First-principles data

PBEsol predicts that orthorhombic V (vanadium) [Fddd] (remark: without LO-TO splitting) has a highest zone-center phonon of 298 cm⁻¹.

MACE-MPA-0 (machine-learned potential) predicts that monoclinic Ta2LuYO8 [C2] has a formation energy of -3.4 eV per atom.

r2SCAN predicts that rock-salt tantalum carbide (-1.5% biaxial strain parallel to (110), zero out-of-plane strain) has a density of states within about 0.2 eV of the Fermi level of 0.290 states/eV per atom, a mean Fermi velocity of 10.16 10⁵ m/s, an energy relative to the unstrained cell of 13.01 meV/atom and a mean in-plane stress, positive in tension of -13.07 GPa.

mBJ gives orthorhombic ordered Sn0.5Ge0.5 [Imm2] (strained +1.12% in shear between [010] and [100]) a calculated band gap of 0.0 eV.

MACE-MPA-0 (machine-learned potential) predicts that tetragonal HgAg2GeSe4 [I-4] has a shear modulus (Hill average) of 11.15 GPa, a Young's modulus (Hill average) of 30.69 GPa, an elastic constant C11 of 53.42 GPa, an elastic constant C12 of 38.63 GPa, an elastic constant C13 of 36.65 GPa and an elastic constant C33 of 44.59 GPa.

rev-vdW-DF2 predicts that monoclinic Ga3InAs2N2 [Pm] has a density of states within about 0.4 eV of the Fermi level of 0.104 states/eV per atom.

LAK predicts that orthorhombic W2N (ditungsten nitride) [Pmmn] has a density of states within about 0.4 eV of the Fermi level of 0.330 states/eV per atom.

PBEsol predicts that trigonal TiNb2TaN4 [P3m1] has a formation energy of -1.4 eV per atom.

Measurements on IrAsS (pyrite type, Pa-3) find a density of 10.23 g/cm³ (298 K, X-ray density). r2SCAN predicts that irarsite (IrAsS) [P213] has a density of 10.13 g/cm³, a mean distance to the nearest neighbour of 2.347 Å, a lattice constant a of 5.811 Å and a mean distance from the Ir site to its 6 nearest neighbours of 2.429 Å.

PBEsol gives VCr3 [Fm-3m] a volume of 11 Å³ per atom.

HISS gives In3AlP3Sb [R3m] a calculated smallest direct gap of 0.574 eV.

r2SCAN gives tetragonal Zn2PdNiAs2 [P-4m2] (ε = +1.5% along [100], all other strain components zero) a lowest optical phonon at the zone centre (negative if imaginary) of 61.83 cm⁻¹.

PBEsol gives hexagonal RhPtLa2P2 [P-6m2] a resistivity times mean free path, ρλ (in the basal plane) of 17.58 10⁻¹⁶ Ω m², a resistivity times mean free path, ρλ (along c) of 408.7 10⁻¹⁶ Ω m², a Poisson's ratio (Hill average) of 0.342, a longitudinal speed of sound in a polycrystal of 4.625 km/s, a transverse speed of sound in a polycrystal of 2.266 km/s and an elastic Debye temperature of 277.9 K.

When CdS (wurtzite, P63mc) is measured, the band gap is 2.42 eV (at Γ). CAM-B3LYP gives tetragonal CdS (cadmium sulfide) [I4/m] a calculated band gap of 4.8 eV.

mTASK predicts that tetragonal BeCN2 [I-4m2] (at 10 GPa) has a calculated smallest direct gap of 5.356 eV.

PBEsol predicts that LiC2S2 [C2/m] (remark: doubtful) has a mean electronic relative permittivity of 5.891 and a long-wavelength refractive index (mean over directions) of 2.427.

r2SCAN predicts that BeZn3Te4 [R3m] (+6.75% shear strain between [1-100] and [0001]) has a mean distance to the nearest neighbour of 2.556 Å, a shortest distance from Te to its first shell of neighbours of 2.446 Å and a longest distance from Te to its first shell of neighbours of 2.647 Å.

r2SCAN gives monoclinic InRhO4 [P21/c] a lattice constant a of 5.659 Å, a lattice constant b of 4.723 Å, a lattice constant c of 5.499 Å, a density of 6.725 g/cm³, a mean distance to the nearest neighbour of 1.961 Å and a β of the conventional cell of 108.8 °.

HSE03 predicts that rhombohedral SnIn2Au2Sb [R3m] has a density of states within about 0.2 eV of the Fermi level of 0.333 states/eV per atom.

In the lab, unstrained TiSe2 (P-3m1) shows a volume of 21.80 Å³/atom (diffraction). optB88-vdW gives hexagonal TiSe2 (titanium diselenide) [P63mc] (biaxially strained by -1.6% in the (0001) plane) a volume of 22 Å³ per atom.

PET-MAD-S 1.6 (machine-learned potential) predicts that tetragonal ordered Sn0.1Ge0.3Si0.6 [I-4m2] (uniaxial strain ε = -1% along [110]) has a volume of 22 Å³ per atom.

r2SCAN+D3(BJ) gives monoclinic Pt3Se4S2 [C2/m] a volume of 20 Å³ per atom.

HSE12 gives tetragonal Pb3S2Se [I4/mmm] (at 4 GPa) a calculated band gap of 0.7 eV.

r2SCAN predicts that cubic SnAu4Al3 [Im-3m] has a formation energy of 0.0 eV per atom.

r2SCAN predicts that orthorhombic Ru3CoMo4W2 [Amm2] has a formation energy of 0.1 eV per atom.

HSE06 predicts that monoclinic B2In2PAs3 [Cm] has a formation energy of 0.1 eV per atom.

As measured, Cu2CdSnTe4 (I-42m) has a = 6.196 Å (tetragonal) and a density of 6.1318 g/cm³ (tetragonal, calculated from lattice parameters, X-ray diffraction). r2SCAN gives Cu2CdSnTe4 [I-42m] a lattice constant a of 6.253 Å, a lattice constant c of 12.37 Å, a density of 5.962 g/cm³, a mean distance to the nearest neighbour of 2.644 Å, a shortest distance from Te to its first shell of neighbours of 2.585 Å and a longest distance from Te to its first shell of neighbours of 2.839 Å.

r2SCAN predicts that orthorhombic Zr5Si [Cmmm] (keeping the Ta5Si lattice) has a density of states within about 0.2 eV of the Fermi level of 1.107 states/eV per atom, a Drude plasma energy (mean over directions) of 4.664 eV and a resistivity times mean free path, ρλ (mean over directions) of 8.890 10⁻¹⁶ Ω m².

PET-MAD-S 1.6 (machine-learned potential) predicts that tetragonal ordered Nb0.25Ta0.75 [P42/mmc] has a bulk modulus of 155 GPa.

rVV10 predicts that Ge2Te3Se [Cm] has a formation energy of 0.0 eV per atom.

r2SCAN gives Zr6AgGa [Pm-3] a lattice constant a of 5.515 Å, a density of 7.175 g/cm³ and a mean distance to the nearest neighbour of 2.839 Å.

LAK gives orthorhombic MoZrGe4 [Cmmm] a formation energy of -0.1 eV per atom.